Formula & Symmetry & Functional & Result & expt. \\
\hline
Sc5TiN6 & #12 & revTPSS & density 4.50 g/cm³; states at Fermi level 0.14 per eV per atom & - \\
CuAu6In2 (100) surface & #136 & r2SCAN & work function 4.62 eV & - \\
Fe2Co2Ge & R-3m & r2SCAN & density 8.63 g/cm³; energy above competing phases 54 meV/atom; cohesive energy 4.66 eV/atom; states at Fermi level 0.44 per eV per atom & - \\
GdCoSi & #62 & r2SCAN & shear modulus 65 GPa; Young's modulus 159 GPa & - \\
Na4CoO3 & #9 & r²SCAN+U & density 2.85 g/cm³; energy above competing phases 0 meV/atom & - \\
CaNi5 & #191 & r2SCAN & formation energy -0.08 eV per atom & - \\
Cu16Cd7SnSi8Se24S8 & #8 & r²SCANh & calculated band gap with spin-orbit coupling 1.63 eV; density 5.16 g/cm³; energy above competing phases 17 meV/atom & - \\
AlVO3 & R-3 & r²SCAN+rVV10 & density-of-states mass of the electrons 7.75 mₑ; density-of-states mass of the holes 5.97 mₑ; electrons' least distance to the next band, among the states near their edge 0.21 eV; electron mass in the lightest direction 3.72 mₑ; electron mass in the heaviest direction 16.55 mₑ; distance from the electrons' edge to the other spin's 0.00 eV & - \\
NpNi4As2 & P42/mnm & r2SCAN & density 10.41 g/cm³; energy above competing phases 14 meV/atom; cohesive energy 4.66 eV/atom; states at Fermi level 0.74 per eV per atom & - \\
monoclinic GeP & - & r²SCAN+rVV10 & volume 21.4 Å³ per atom & volume = 20.75 Å³/atom (90 K, diffraction) \\
matlockite-type BaIF & P4/nmm & r2SCAN & shear modulus 16 GPa; Young's modulus 40 GPa & - \\
Mn2RhSe4 & #12 & HSE06 & calculated band gap 0.00 eV & - \\